dihafnium nitride (No. 166) by HSE06 hybrid DFT (remark: doubtful: it includes the strain energy of another functional's geometry) => formation energy -1.27 eV atom⁻¹
WSi2C3 (P63mc) by r2SCAN meta-GGA => atomic volume 11.2 A^3/atom
Pb3GeS3Se (Pmmm) by PET-OMAD-S (machine-learned potential) => atomic volume 24.8 A^3/atom
Hg2SSe3Si (No. 1) by WC (remark: doubtful: it includes the strain energy of another functional's geometry) => ΔE_mix vs. I-4 Hg2SiS4 and I-4 Hg2SiSe4 1.881 meV atom⁻¹
Cd3Hg3S3Se2Te (No. 8) by MS1 (remark: doubtful: it includes the strain energy of another functional's geometry) => ΔE_mix vs. Cm Cd3Hg3Se2Te4 and Cm Cd3Hg3Se2S4 18.01 meV atom⁻¹
TiPTe (Immm) by DFT (PBEsol) => θD from the mean sound velocity 465.9 K
In2N4ScY (No. 99), under biaxial strain of +2% in the (001) plane by r2SCAN meta-GGA => atomic volume 13.2 A^3/atom
tetragonal perovskite strontium hafnate, +4.5% biaxial strain parallel to (100), zero out-of-plane strain by DFT (PBEsol) (remark: without LO-TO splitting) => maximum zone-center phonon frequency (no LO-TO splitting) 732 cm^-1
Ti2RuSi2 (C2/m) by optB88-vdW => atomic volume 14.9 A^3/atom
CsRbSc2Se4 (No. 187) by r2SCAN meta-GGA => static dielectric constant 13.7
Ba2S3Sr (No. 164) by DFT-LDA => calculated E_gap 2.16 eV
AlB2-type calcium disilicide (No. 191) by r2SCAN meta-GGA => formation energy -0.34 eV atom⁻¹; vs lab value: CaSi2 (6-layer polytype, R-3m): formation enthalpy = -113.4 kJ/mol (powder, 298 K, Knudsen effusion mass spectrometry and microbalance)
H4LiNa3Se4 (No. 1) by HSE06 hybrid DFT => calculated E_gap 3.69 eV
hexagonal GeSb4Te7 (P-3m1), +0.75% uniaxial strain along [11-20] by HSE06 hybrid DFT => calculated smallest direct gap 0.523 eV
AgCdO4P (No. 82) by DFT (PBEsol) => single-crystal elastic constant C13 64.23 GPa, single-crystal elastic constant C33 58.65 GPa, single-crystal elastic constant C44 13.16 GPa, νH 0.431, longitudinal sound speed in the polycrystalline material 4.018 km/s, polycrystalline shear wave velocity 1.401 km/s
Ca4CuZn (P4/mmm) by MS2 => average DOS within approximately ±0.2 eV of the Fermi level 0.927 states/eV per atom
AuSn (No. 191) by AM05 => atomic volume 23.5 A^3/atom; vs lab value: AuSn (P63/mmc): volume = 22.35 Å³/atom (diffraction)
copper(I) dicyanamide (No. 63), under biaxial strain of +1% in the (001) plane by TPSS => calculated smallest direct gap 2.784 eV
Cu3Zn (No. 194) by r2SCAN+SOC => calculated E_gap 0.00 eV
WMo3 (C2/m) by r2SCAN+rVV10 => average DOS within approximately ±0.4 eV of the Fermi level 0.561 states/eV per atom
B2C2Mg (No. 58), under an applied pressure of 5 GPa by DFT (PBEsol) => atomic volume 8.8 A^3/atom
Be2Mg2SeTe3 (No. 160) by DFT (PBEsol) => static dielectric constant 8.5
Ba2KO5Ta (No. 71) by MACE-MPA-0 (machine-learned potential) => wavenumber of the lowest-lying optical phonon at the Brillouin zone centre (negative if imaginary) -71.05 cm^-1
MgPd2Cd3 (P6/mmm) by HSE06 hybrid DFT => formation energy -0.33 eV atom⁻¹